Simulation summary

At the DFT-r2SCAN level, hafnium chromium nitride (HfCr₂N) in No. 65 (remark: doubtful) shows a lattice constant a of 4.360 Å.

At the DFT-r2SCAN level, Ag4SiGeS6 in P1 (-1% uniaxial strain along [100]) shows a lattice constant a of 6.464 Å, a lattice constant b of 6.661 Å, a lattice constant c of 7.027 Å, a density of 4.647 g/cm³, a mean distance to the nearest neighbour of 2.267 Å and a shortest distance from S to its first shell of neighbours of 2.077 Å.

At the DFT-r2SCAN level, indium antimonide (InSb) in No. 63 shows a lattice constant a of 6.079 Å, a lattice constant b of 6.165 Å, a lattice constant c of 18.42 Å, a density of 6.831 g/cm³, a mean distance to the nearest neighbour of 2.968 Å and a shortest distance from In to its first shell of neighbours of 3.019 Å. In the lab, InSb (cubic, F-43m) shows a density of 5.775 g/cm³ (300 K).

According to DFT-r2SCAN, the V-Ir compound V₅Ir in No. 65 ((100) biaxial strain, ε = -1.5%) has a lattice constant a of 4.366 Å, a lattice constant b of 12.34 Å, a lattice constant c of 2.914 Å, a density of 9.453 g/cm³, a mean distance to the nearest neighbour of 2.503 Å and a shortest distance from V to its first shell of neighbours of 2.485 Å.

At the DFT-r2SCAN level, NbWGe2Si2 in C2/m (at 2.5 GPa) shows a lattice constant a of 8.732 Å, a lattice constant b of 3.282 Å, a lattice constant c of 6.583 Å, a density of 9.067 g/cm³ and a mean distance to the nearest neighbour of 2.658 Å.

According to DFT-r2SCAN, Cd₃HgS₃Se in No. 123 has a lattice constant a of 5.560 Å, a lattice constant c of 5.508 Å, a density of 6.953 g/cm³ and a mean distance to the nearest neighbour of 2.754 Å.

According to DFT-PBEsol, Hg₃Se₄Te₂Zn₃ in No. 156 has a lattice constant a of 4.256 Å, a lattice constant c of 20.97 Å, a density of 6.913 g/cm³ and a mean distance to the nearest neighbour of 2.554 Å.

At the HSE06+D3 level, AlIn3Se4 in P1 shows a lattice constant a of 3.943 Å, a lattice constant b of 6.850 Å, a lattice constant c of 8.835 Å, a density of 4.953 g/cm³ and a mean distance to the nearest neighbour of 2.552 Å.

According to DFT-r2SCAN, yttrium ruthenium silicide (YRu₄Si₆) in No. 121 (uniaxial [110] strain of -3%) has a lattice constant a of 6.263 Å, a lattice constant c of 8.914 Å, a density of 6.290 g/cm³, a mean distance to the nearest neighbour of 2.378 Å, a shortest distance from Y to its first shell of neighbours of 2.962 Å and a longest distance from Y to its first shell of neighbours of 3.380 Å.

At the rVV10 level, C₁₄H₃₀Cl₂N₄O₈ in No. 1 (1 GPa) shows a lattice constant a of 6.586 Å, a lattice constant b of 8.406 Å, a lattice constant c of 8.484 Å, a density of 1.647 g/cm³, a mean distance to the nearest neighbour of 1.164 Å and a shortest distance from Cl to its first shell of neighbours of 1.465 Å. When C14H30Cl2N4O8 (P1) is measured, a = 6.733, b = 8.652, c = 8.876 Å (single crystal, 298 K, single-crystal XRD, on the paper's own axes).

At the DFT-HSE06 level, LiNaRaSe₄Sn in No. 82 shows a lattice constant a of 7.372 Å, a lattice constant c of 8.652 Å, a density of 4.877 g/cm³, a mean distance to the nearest neighbour of 2.702 Å, a shortest distance from Ra to its first shell of neighbours of 3.468 Å and a longest distance from Ra to its first shell of neighbours of 3.547 Å.

According to DFT-PBEsol, the Rh-Co-Pt-Al compound Rh₂CoPtAl₄ in No. 166 ((0001) biaxial strain, ε = +1%) has a lattice constant a of 4.231 Å, a lattice constant c of 20.42 Å, a density of 8.933 g/cm³, a mean distance to the nearest neighbour of 2.498 Å, a shortest distance from Al to its first shell of neighbours of 2.457 Å and a longest distance from Al to its first shell of neighbours of 3.091 Å.

According to r2SCAN+D3(BJ), C₃Si₂ in No. 74 ((010) biaxial strain, ε = +0.8%) has a lattice constant a of 2.515 Å, a lattice constant b of 20.02 Å, a lattice constant c of 4.402 Å, a density of 2.763 g/cm³, a mean distance to the nearest neighbour of 1.668 Å and a shortest distance from C to its first shell of neighbours of 1.459 Å.

According to DFT-PBEsol, lanthanum rhodium copper germanide (La₂RhCuGe₄) in No. 38 has a lattice constant a of 4.305 Å, a lattice constant b of 4.320 Å, a lattice constant c of 17.08 Å, a density of 7.682 g/cm³ and a mean distance to the nearest neighbour of 2.610 Å.

According to DFT-r2SCAN, MgZrRuRh in P-42m has a lattice constant a of 6.389 Å, a lattice constant c of 6.301 Å, a density of 8.253 g/cm³ and a mean distance to the nearest neighbour of 2.740 Å.

According to DFT-r2SCAN, strontium calcium telluride (SrCa₅Te₆) in No. 12 has a lattice constant a of 7.894 Å, a lattice constant b of 13.67 Å, a lattice constant c of 7.893 Å, a density of 4.356 g/cm³, a mean distance to the nearest neighbour of 3.185 Å and a β of the conventional cell of 109.5 °.

At the DFT-HSE06 level, IMgSbSe₂ in No. 12 shows a lattice constant a of 13.51 Å, a lattice constant b of 4.034 Å, a lattice constant c of 10.33 Å, a density of 5.088 g/cm³, a mean distance to the nearest neighbour of 2.691 Å and a β of the conventional cell of 91.67 °.

According to DFT-r2SCAN, cubic NTa (5 GPa) has a lattice constant a of 4.376 Å, a density of 15.45 g/cm³, a mean distance to the nearest neighbour of 2.188 Å, a shortest distance from N to its first shell of neighbours of 2.188 Å, a longest distance from N to its first shell of neighbours of 2.188 Å and a change in volume of -1.370 %. As measured, NTa (cubic, Fm-3m) at ambient pressure has a = 4.323 Å (combustion-synthesized powder). As measured, NTa (δ, fcc, Fm-3m) at ambient pressure has a density of 15.6 g/cm³.

According to HSE06+D3, NOClF4 in I4cm (at 2 GPa) has a lattice constant a of 5.996 Å, a lattice constant c of 10.32 Å, a density of 2.531 g/cm³, a mean distance to the nearest neighbour of 1.574 Å, a shortest distance from O to its first shell of neighbours of 1.086 Å and a longest distance from O to its first shell of neighbours of 1.086 Å.

At the r2SCAN+D3(BJ) level, tantalum sulfide (TaS₂) in No. 136 shows a lattice constant a of 5.976 Å, a lattice constant c of 3.343 Å, a density of 6.816 g/cm³, a mean distance to the nearest neighbour of 2.411 Å and a shortest distance from Ta to another atom of 2.411 Å. Experiment gives TaS2 (trigonal) a density of 7.16 g/cm³ (powder, x-ray diffraction).

At the DFT-r2SCAN level, Pb₃SeTe₂ in No. 164 shows a lattice constant a of 4.537 Å, a lattice constant c of 11.10 Å, a density of 8.017 g/cm³ and a mean distance to the nearest neighbour of 3.185 Å.

At the DFT-r2SCAN level, potassium scandium ruthenium oxide (KScRu₂O₆) in No. 123 (3 GPa) shows a lattice constant a of 3.913 Å, a lattice constant c of 7.406 Å, a density of 5.596 g/cm³, a mean distance to the nearest neighbour of 2.058 Å, a shortest distance from K to its first shell of neighbours of 2.767 Å and a longest distance from K to its first shell of neighbours of 2.949 Å.

According to DFT-PBEsol, the W-Fe-Ni compound WFeNi₆ in No. 123 (10 GPa) has a lattice constant a of 3.507 Å, a lattice constant c of 6.960 Å, a density of 11.48 g/cm³, a mean distance to the nearest neighbour of 2.457 Å, a shortest distance from Ni to its first shell of neighbours of 2.449 Å and a longest distance from Ni to its first shell of neighbours of 2.492 Å.

At the DFT-r2SCAN level, C₃N₆Y₂ in No. 12 shows a lattice constant a of 14.29 Å, a lattice constant b of 3.775 Å, a lattice constant c of 5.224 Å, a density of 3.529 g/cm³, a mean distance to the nearest neighbour of 1.426 Å and a β of the conventional cell of 95.91 °.